SCAN predicts that CdI2-type magnesium iodide has a formation enthalpy of -1.18 eV atom⁻¹. Experiment gives it a formation enthalpy of -364.1 kJ/mol (quoted from a thermochemical compilation). hybrid DFT (HSE06) predicts that Na2 O12 Se4 Zn3 (C2/c, no. 15) has a formation enthalpy of -1.23 eV atom⁻¹. r2SCAN+rVV10 gives Heusler Co2TiSn (Fm-3m, no. 225) a length of lattice vector a of 6.037 Å. When it is measured, a = 6.077 Å (Heusler). RPBE gives Cu3N (copper nitride) (Pm-3m, no. 221) a length of lattice vector a of 3.871 Å. Measurements on Cu3N (Pm-3m) find a = 3.813 Å (anti-ReO3 type). r2SCAN0 predicts that CdI2-type manganese(II) iodide has a calculated smallest direct gap of 5.22 eV. In experiments on MnI2 (P-3m1), the band gap is 4.4 eV (film, 1 layer, scanning tunnelling microscopy and spectroscopy). RPBE gives In4Se3 (tetraindium triselenide) (Pnnm, no. 58) a vL of 2.07 km s⁻¹, a shear sound velocity of 1.30 km s⁻¹ and a θ_Debye of 129 K. When it is measured, the longitudinal speed of sound is 3.15 km/s (polycrystal, ultrasonic measurement), the transverse speed of sound is 1.81 km/s (polycrystal, ultrasonic measurement) and the Debye temperature is 198 K (from elastic constants, ultrasonic pulse-echo). AM05 gives Li2In2GeSe6 (Cc) a length of lattice vector a of 12.793 Å, a unit-cell parameter b of 7.553 Å, a cell length c of 12.731 Å and an interaxial angle β of 109.83 °. Experimentally, it has a = 12.723, b = 7.453, c = 12.67 Å (single crystal, 296 K, single-crystal diffraction, on the paper's own axes). DFT-PBEsol predicts that spinel manganese thiochromite has a net spin moment of 0.14 μ_B/atom. In experiments on MnCr2S4 (Fd-3m), the net moment is 0.176 μB/atom (roughly, in a non-collinear structure of the Yafet–Kittel type, at 1.8 K, by SQUID magnetometry, on a single crystal).